Y2CI2 (R-3m), neutral C-on-I antisite, 35-atom cell; rVV10; computed largest energy gap near the Fermi level: 0.319 eV; computed highest occupied to lowest unoccupied eigenvalue gap: 0.000 eV
CoHfO8Sr4 (Cmmm), neutral O interstitial, periodic cell with 28 atoms; r2SCAN0; computed largest energy gap near the Fermi level: 3.295 eV; computed highest occupied to lowest unoccupied eigenvalue gap: 3.295 eV; total spin moment m_s of the cell: 2 Bohr magnetons; maximum atom-resolved spin moment: 1.158 Bohr magnetons
BaIn2O4 (P21/m); RS-DDH+SOC; computed largest energy gap near the Fermi level: 4.465 eV; computed highest occupied to lowest unoccupied eigenvalue gap: 4.465 eV [observed: BaIn2O4 (monoclinic, P21/c): band gap = 2.8 eV (powder, diffuse reflectance)]
Cd2MgS6Zn3 (Cm); evGW0@r2SCAN; computed largest energy gap near the Fermi level: 3.187 eV; computed highest occupied to lowest unoccupied eigenvalue gap: 3.187 eV
In2MoO8Sn (Cmmm); HSE06; computed largest energy gap near the Fermi level: 2.232 eV; computed highest occupied to lowest unoccupied eigenvalue gap: 2.232 eV
AgCl3K (C2/c); TM; computed largest energy gap near the Fermi level: 2.739 eV; computed highest occupied to lowest unoccupied eigenvalue gap: 0.000 eV
Ba3BrInSe4 (Fmmm), Se-site Sb, 1 out of 16; HSE12s; computed largest energy gap near the Fermi level: 1.109 eV; computed highest occupied to lowest unoccupied eigenvalue gap: 1.109 eV; total spin moment m_s of the cell: 1 Bohr magnetons; maximum atom-resolved spin moment: 0.291 Bohr magnetons
ordered PbSe0.25Te0.75 (Cmmm); PBEsol; computed largest energy gap near the Fermi level: 0.311 eV; computed highest occupied to lowest unoccupied eigenvalue gap: 0.311 eV
rock-salt strontium polonide, Po-site Se, 1 out of 16; HSE06; computed largest energy gap near the Fermi level: 2.261 eV; computed highest occupied to lowest unoccupied eigenvalue gap: 2.261 eV
Ga2Mg2S2Se3, S-site Cl in a sheet, 25% Cl-doped; MVS (remark: doubtful: the k-mesh, or the interpolation on it, may be too coarse); computed largest energy gap near the Fermi level: 1.669 eV
BLaO5Si stillwellite (P3_1), neutral O interstitial, periodic cell with 24 atoms; HSE06; computed largest energy gap near the Fermi level: 6.156 eV; computed highest occupied to lowest unoccupied eigenvalue gap: 6.156 eV
Al4GaPSb4 (Cm), neutral Al vacancy (next to 4 Sb), periodic cell with 30 atoms; HSE06; computed largest energy gap near the Fermi level: 0.395 eV; computed highest occupied to lowest unoccupied eigenvalue gap: 0.000 eV
dialuminium titanium pentaoxide (Cmc2_1); PBE0; computed largest energy gap near the Fermi level: 5.804 eV; computed highest occupied to lowest unoccupied eigenvalue gap: 5.804 eV
CaCuW2O8 (P-1), neutral Cu-on-W antisite, 36-atom cell; PBEsol; computed largest energy gap near the Fermi level: 1.845 eV; computed highest occupied to lowest unoccupied eigenvalue gap: 0.055 eV
MgInAlSe4 (I-4), Ge substituting for Al, 1 in 8; RS-DDH; computed largest energy gap near the Fermi level: 1.697 eV; computed highest occupied to lowest unoccupied eigenvalue gap: 1.008 eV; total spin moment m_s of the cell: 1 Bohr magnetons; maximum atom-resolved spin moment: 0.151 Bohr magnetons
K3WO3F3 (R3), neutral O vacancy, 30-atom cell; DD-r2SCANH (remark: doubtful); computed largest energy gap near the Fermi level: 4.704 eV [observed: undoped K3WO3F3 (monoclinic, Cm): band gap = 4.3 eV (298 K, minimum energy of interband transitions)]
B2Ba4N4O (Cmce), B-site Ge, 1 out of 8; HSE06; computed largest energy gap near the Fermi level: 1.713 eV; computed highest occupied to lowest unoccupied eigenvalue gap: 1.713 eV; total spin moment m_s of the cell: 1 Bohr magnetons; maximum atom-resolved spin moment: 0.241 Bohr magnetons
pyrite-type GeN2, Ge-site Mg, 6.25% Mg-doped; LMBJ; computed largest energy gap near the Fermi level: 3.427 eV; computed highest occupied to lowest unoccupied eigenvalue gap: 0.000 eV
BeZn3S4 (P-43m); SCAN0; computed largest energy gap near the Fermi level: 5.028 eV; computed highest occupied to lowest unoccupied eigenvalue gap: 5.028 eV
RbSr2O6I (R-3); HLE17; computed largest energy gap near the Fermi level: 3.193 eV; computed highest occupied to lowest unoccupied eigenvalue gap: 3.193 eV
HgNaSe (C2/m); HSE06; computed largest energy gap near the Fermi level: 2.269 eV; computed highest occupied to lowest unoccupied eigenvalue gap: 2.269 eV
BaO6Sr5 (C2/m), O-site H (site 1 of 2), 1 out of 18; N12; computed largest energy gap near the Fermi level: 2.989 eV; computed highest occupied to lowest unoccupied eigenvalue gap: 0.000 eV
Cu2O4Sr (I4_1/a), Cu-site Ni, 1 out of 8; HSE06; computed largest energy gap near the Fermi level: 2.335 eV; computed highest occupied to lowest unoccupied eigenvalue gap: 2.335 eV; total spin moment m_s of the cell: 1 Bohr magnetons; maximum atom-resolved spin moment: 0.866 Bohr magnetons
F3InMn (P-1), Mn-site Bi, 1 out of 6; HSE06 (remark: not the ground state); computed largest energy gap near the Fermi level: 0.539 eV; maximum atom-resolved spin moment: 4.422 Bohr magnetons
AlI4Tl (P2_1/c); HSE06; computed largest energy gap near the Fermi level: 4.423 eV; computed highest occupied to lowest unoccupied eigenvalue gap: 4.423 eV
double perovskite barium indium tantalate, Ba-site Ca, 25% Ca-doped; evGW@r2SCAN; computed largest energy gap near the Fermi level: 6.503 eV; computed highest occupied to lowest unoccupied eigenvalue gap: 6.503 eV
Al2Ru (I4/mmm), Ru-site Pb, 6.25% Pb-doped; HSE06; computed largest energy gap near the Fermi level: 0.359 eV; computed highest occupied to lowest unoccupied eigenvalue gap: 0.000 eV [observed: undoped Al2Ru (Fddd): band gap = 0.3 eV (polycrystal, 95% dense, Arrhenius fit of resistivity above 500 K)]
Ga3Al4N7 (R-3m); r2SCAN+D3(BJ)-ATM; computed largest energy gap near the Fermi level: 3.315 eV; computed highest occupied to lowest unoccupied eigenvalue gap: 3.315 eV
potassium hexahydridosilicate (Fm-3m); r²SCAN; computed largest energy gap near the Fermi level: 2.533 eV; computed highest occupied to lowest unoccupied eigenvalue gap: 2.533 eV
Ga4Al4NP7 (P1); PBEsol+D3(BJ); computed largest energy gap near the Fermi level: 0.244 eV; computed highest occupied to lowest unoccupied eigenvalue gap: 0.244 eV
HTe2V (R3m), vanadium-site Ti, 1 out of 13; HSE06+D3(BJ); computed largest energy gap near the Fermi level: 1.199 eV; computed highest occupied to lowest unoccupied eigenvalue gap: 0.000 eV
HgSe3Zn2 (Cc), Hg-site Cd, 1 out of 6; DD-r2SCANH; computed largest energy gap near the Fermi level: 1.726 eV; computed highest occupied to lowest unoccupied eigenvalue gap: 1.726 eV